Calculated properties

We ran GGA-PBE on Ni [Fm-3m] and found that its net magnetization is 0.66 Bohr magnetons per atom. As measured, it has a saturation moment per atom of 0.6 μB (bulk value). We ran GGA-PBE on an intermetallic AgPdAl₂(110) slab [Fm-3m, No. 225] (d_slab = 4.4 Å) (remark: doubtful) and found that its density of electronic states g(E) within roughly 0.2 eV on either side of the Fermi level is 0.286 states/eV per atom. When 1T-TiSe₂ is calculated with optB88-vdW, the volume per atom is 22.6 Å³/atom. When it is measured, the volume is 21.80 Å³/atom (diffraction). We ran PET-OMat-S (machine-learned potential) on Li3Sc [Pm-3m] and found that its formation enthalpy is 0.25 eV per atom. When the (110) face of titanium tantalum oxide (TiTaO₄) [I4₁md, No. 109] (d_slab = 9.5 Å) is calculated with MACE-MPA-0 (machine-learned potential), the surface energy γ is 0.73 J m⁻². We ran GGA-PBE on an orthorhombic MgGeN₂(010) slab (d_slab = 10.0 Å) and found that its electron affinity χ is 3.42 eV. We ran rev-vdW-DF2 on a sheet of Pt2SSe3 [Pm] (2 layers) (remark: doubtful) and found that its electron affinity χ is 4.71 eV. We ran SevenNet-0 (machine-learned potential) on Rh3CoNi2 [R32] and found that its formation enthalpy is 0.07 eV per atom. When a (110)-oriented film of Co (slab thickness of about 9 Å) is calculated with GGA-PBE, the net magnetization is 1.69 Bohr magnetons per atom. We ran r²SCAN on a neutral Si-on-Ru antisite in LaRu2Si2 [I4/mmm] (25-atom cell) and found that its density of electronic states g(E) within roughly 0.4 eV on either side of the Fermi level is 0.512 states/eV per atom. When an intermetallic AgAu₂(010) slab [Immm, No. 71] (d_slab = 6.1 Å) is calculated with WC, the WF is 4.91 eV. When tantalum molybdenum nitride (TaMoN₂) [P3, No. 143] is calculated with r²SCAN, the density of electronic states g(E) within roughly 0.4 eV on either side of the Fermi level is 0.499 states/eV per atom. When a Ga₃NO₃(0001) slab [P6₃/m, No. 176] (d_slab = 6.2 Å) is calculated with HSE06@PBE, the calculated minimum vertical band gap is 3.011 eV. When intermetallic Pt₂Ni₂Cd₃Sn₃ [Pm, No. 6] is calculated with r²SCAN, the formation enthalpy is -0.26 eV per atom. When a sheet of Re3Se4Cl [P-1] (1 layer) is calculated with HSE06@PBE, the calculated minimum vertical band gap is 2.108 eV. We ran PBE+D3 on a sheet of CdSn3O4 (remark: doubtful: a label or description may not fit the structure that was computed) and found that its density of electronic states g(E) within roughly 0.4 eV on either side of the Fermi level is 0.001 states/eV per atom. We ran r²SCAN on a β-Ag₂Te(010) slab (d_slab = 8.8 Å) and found that its ionization potential (IP) is 4.88 eV. When a TiVGe₂Si₂(110) slab [F222, No. 22] (d_slab = 6.3 Å) is calculated with PET-MAD-S 1.6 (machine-learned potential), the surface energy γ is 1.73 J m⁻². We ran r²SCAN on a B2 MgSc(110) slab (d_slab = 10.1 Å) and found that its WF is 3.81 eV. We ran GGA-PBEsol on the neutral V_Hf defect in HfZr₃CN₃ [R3m, No. 160] (supercell of 32 atoms) and found that its average outward relaxation of the first-neighbor shell around the defect is 0.120 Å and its greatest distance moved by any host atom is 0.127 Å. When SnPb₃Se₂S₂ [Pmm2, No. 25] is calculated with SevenNet-0 (machine-learned potential), the formation enthalpy is -0.52 eV per atom. We ran r²SCAN on the neutral V_Ge defect (site 5 of 5) in tin germanide (SnGe₅) [P3m1, No. 156] (supercell of 24 atoms) and found that its density of electronic states g(E) within roughly 0.4 eV on either side of the Fermi level is 0.206 states/eV per atom. When the (001) surface of InBi [P4/nmm] (14.7 Å film) is calculated with GGA-PBEsol, the surface energy γ is 0.30 J m⁻². When an intermetallic Zr₂Ta₃(0001) slab [R-3m, No. 166] (d_slab = 14.6 Å) is calculated with DFT-LDA (remark: doubtful: it includes the strain energy of another functional's geometry), the surface energy γ is 2.12 J m⁻². We ran r2SCAN+rVV10 on the (010) face of cobalt nickel silicide (Co₃NiSi₂) [P2₁/m, No. 11] (d_slab = 3.7 Å) and found that its calculated band gap is 0.00 eV. When the neutral Ga_In defect in InGa₃Se₃S [P3m1, No. 156] (32-atom cell, chemical potentials of the pure elements) is calculated with PBE+D3(BJ), the defect formation energy is -0.33 eV. We ran PET-OMAD-S (machine-learned potential) on intermetallic PdAuCuSn₂ [P3m1, No. 156] and found that its formation enthalpy is -0.24 eV per atom. When a Pb₃Se₂Te(110) slab [I4/mmm, No. 139] (d_slab = 9.3 Å) is calculated with PET-OMat-S (machine-learned potential), the surface energy γ is 0.18 J m⁻². We ran PW91 on PtPd₃Ge₂Si₂ [Pm, No. 6] and found that its volume per atom is 16.1 Å³/atom. We ran r²SCAN on the (110) surface of cubic BAs [F-43m] (10.2 Å film) and found that its calculated band gap is 0.65 eV. Measurements on BAs (cubic, F-43m) find a band gap of 2.1 eV (single crystal, (110) face, approximate, interior of cleaved surface, p-type, possible tip-induced band bending, scanning tunnelling spectroscopy). We ran LAK on the Sb_Si defect in Ti₃Co₃GeSi₂ [P-62m, No. 189] (16.7% Sb doping) and found that its density of electronic states g(E) within roughly 0.4 eV on either side of the Fermi level is 0.646 states/eV per atom. We ran PBE+D3(BJ) on the P_Te defect (site 2 of 3) in Pt₄S₂Se₃Te₃ [P3m1, No. 156] (on 1 of 9 sublattice sites) and found that its lattice constant a is 3.818 Å, its length of lattice vector c is 19.24 Å, its ⟨d_NN⟩ (dopant site, 3-fold coordination) is 2.374 Å and its volume change per atom is -1.372 %.